L12 Ni3Al: calculated and measured properties

Lattice thermal conductivity at 300 K. Calculations give 20 W/(m K) with DFT (r2SCAN). In the lab it is 30.13 W/(m K) (thermal conductivity, polycrystal, 300 K, annealed, residual resistivity 1.64 uohm cm), 29 W/(m K) (thermal conductivity), 28.85 W/(m K) (thermal conductivity, L1_2, 300 K, smoothed values) and 29.08 W/(m K) (thermal conductivity, polycrystal, 300 K, annealed, residual resistivity 2.44 uohm cm).

Band gap. Calculations give 0.00 eV with DFT (PBEsol), 0.00 eV with hybrid DFT (HSE06), 0.00 eV with optB88-vdW, 0.00 eV with DFT (r2SCAN), 0.00 eV with LAK, 0.00 eV with r2SCAN+rVV10, 0.00 eV with revPBE, 0.00 eV with DFT (PBE), 0.00 eV with HSE03, 0.00 eV with PW91, 0.00 eV with DFT (LDA), 0.00 eV with MS0, 0.00 eV with SOGGA and 0.00 eV with vdW-DF2. In the lab it is 0 eV (Cu3Au type, a metal, no gap).

C12. Calculations give 143 GPa with BEEF-vdW, 149.7 GPa with DFT (PBE), 163 GPa with MS2, 165.9 GPa with DFT (r2SCAN), 136.8 GPa with MACE-MPA-0 (machine-learned potential), 171 GPa with r2SCAN+rVV10, 141 GPa with revPBE, 165 GPa with PBE+D3, 155 GPa with PBE0, 190 GPa with DFT (LDA), 157 GPa with rev-vdW-DF2, 170 GPa with DFT (PBEsol), 158 GPa with vdW-DF3-opt2 and 152 GPa with hybrid DFT (HSE06). In the lab it is 149 GPa (L1_2, extrapolated to 0 K).

Net moment. Calculations give 0.26 μB/atom with r2SCANh, 0.302 μB/atom with hybrid DFT (HSE06), 0.118 μB/atom with DFT (LDA), 0.317 μB/atom with HSE03, 0.262 μB/atom with LAK, 0.175 μB/atom with SOGGA, 0.213 μB/atom with rSCAN, 0.188 μB/atom with PW91, 0.174 μB/atom with DFT (PBEsol), 0.182 μB/atom with PBE+D3, 0.224 μB/atom with DFT (r2SCAN), 0.31 μB/atom with PBE0, 0.188 μB/atom with rVV10 and 0.174 μB/atom with DFT (PBE). Experiment gives 0.0575 μB (saturation moment per atom, L12) and 0.0563 μB (saturation moment per atom, magnetization measurement).

C11. Calculations give 276 GPa with DFT (r2SCAN), 241.9 GPa with DFT (PBE), 237 GPa with LAK, 272 GPa with r2SCANh, 240.4 GPa with hybrid DFT (HSE06), 283 GPa with r2SCAN+rVV10, 249 GPa with PBE0, 248 GPa with optB88-vdW, 270 GPa with PBE+D3, 286 GPa with DFT (LDA), 217 GPa with BLYP, 203 GPa with vdW-DF2, 271.8 GPa with DFT (PBEsol) and 220.5 GPa with SevenNet-0 (machine-learned potential). In the lab it is 223 GPa (single crystal, 300 K), 224.3 GPa (cubic L12, single crystal), 230 GPa and 227 GPa (γ').